First-principles data

When a 2D sheet of ordered AlTe0.5Se0.125S0.375 is calculated with LDA (remark: doubtful), the ionisation energy is 5.32 eV.
Experiment gives SiO2 (amorphous) an ionisation energy of 9.4 eV. We ran HSE06@PBE on the α-quartz SiO2(0001) surface (5.5 Å film) and found that its ionisation energy is 9.64 eV.
We ran PBEsol on a (010)-oriented surface of yttrium aluminum oxide Y3AlO6 (space group Cm, no. 8) (3.5 Å film) and found that its ionisation energy is 5.24 eV.
We ran PBE0@PBE on a 2D sheet of ordered GaTe0.5Se0.5 (space group P3m1, no. 156) (3 layers) (remark: doubtful) and found that its ionisation energy is 6.00 eV.
When a 2D sheet of ordered HfSe0.75S1.25 is calculated with HSEsol, the ionisation energy is 6.40 eV.
In experiments on SnO2 (P42/mnm), the ionisation energy is 8.6 eV. When a (0001)-oriented surface of tin oxide SnO2 (space group P3121, no. 152) (10.4 Å film) is calculated with HSE06+D3(BJ), the ionisation energy is 8.54 eV.
We ran HSE06@PBE on a 2D sheet of γ-InSe (space group R3m, no. 160) (3 layers) and found that its ionisation energy is 5.81 eV.
When the (010) surface of InGaAlAs3 (space group Imm2) (8.2 Å film) is calculated with PBE+D3(BJ), the ionisation energy is 5.00 eV.
When a thin (10-10)-oriented layer of zinc telluride ZnTe (about 11 Å thick, with S for the outermost Te) is calculated with PBE, the ionisation energy is 5.47 eV.
We ran PBE+D3(BJ) on the ordered CdS0.5Se0.5(11-20) surface (space group P3m1, no. 156) (4.3 Å film) and found that its ionisation energy is 6.02 eV.
When the rock salt RbF(001) surface (space group Fm-3m, no. 225) (8.6 Å film) is calculated with SCAN, the ionisation energy is 6.09 eV.
We ran PBE on the TeSe(100) surface (space group C2, no. 5) (5.6 Å film) and found that its ionisation energy is 5.40 eV.
We ran SCAN on a 2D sheet of MoSSe (space group Imm2, no. 44) (1 layer) and found that its ionisation energy is 5.76 eV.
When a thin (100)-oriented layer of NaHS (about 11 Å thick (on the ordered crystal's own axes), with Ag for the outermost Na) is calculated with PBEsol, the ionisation energy is 5.69 eV.
We ran PBE on a sheet of WMoO6 (space group Pmn21) (2 layers) and found that its ionisation energy is 8.83 eV.
When the ordered ZnS0.5Se0.5(010) surface (space group Pmc21, no. 26) (6.7 Å film) is calculated with PBEsol, the ionisation energy is 5.61 eV.
When the ordered Mg0.5Zn0.5O(11-20) surface (space group P-6m2, no. 187) (3.5 Å film) is calculated with LDA, the ionisation energy is 5.22 eV.
When a 2D sheet of ordered GeSe0.5Te0.5 (space group P21/m, no. 11) (2 layers) is calculated with rev-vdW-DF2, the ionisation energy is 4.46 eV.
We ran PBEsol on a 2D sheet of GeBiSbTe3Se and found that its ionisation energy is 5.12 eV.
In the lab, WS2 (R3m) shows an ionisation energy of 5.74 eV (film, 1 layer). When a 2D sheet of tungsten sulfide WS2 (space group P63/mmc, no. 194) (2 layers) is calculated with rVV10, the ionisation energy is 5.39 eV.
When the ordered MgS0.5Se0.5(11-20) surface (space group R3m, no. 160) (6.1 Å film) is calculated with LDA, the ionisation energy is 6.16 eV.
When the ordered Ga0.5Al0.5P(11-20) surface (space group P3m1, no. 156) (5.8 Å film) is calculated with LAK, the ionisation energy is 6.07 eV.
When the cubic SrCl2(111) surface (12.0 Å film) is calculated with PBEsol, the ionisation energy is 7.23 eV.
When the Zn2PI(11-20) surface (space group P3m1, no. 156) (4.0 Å film) is calculated with revPBE+D3, the ionisation energy is 5.69 eV.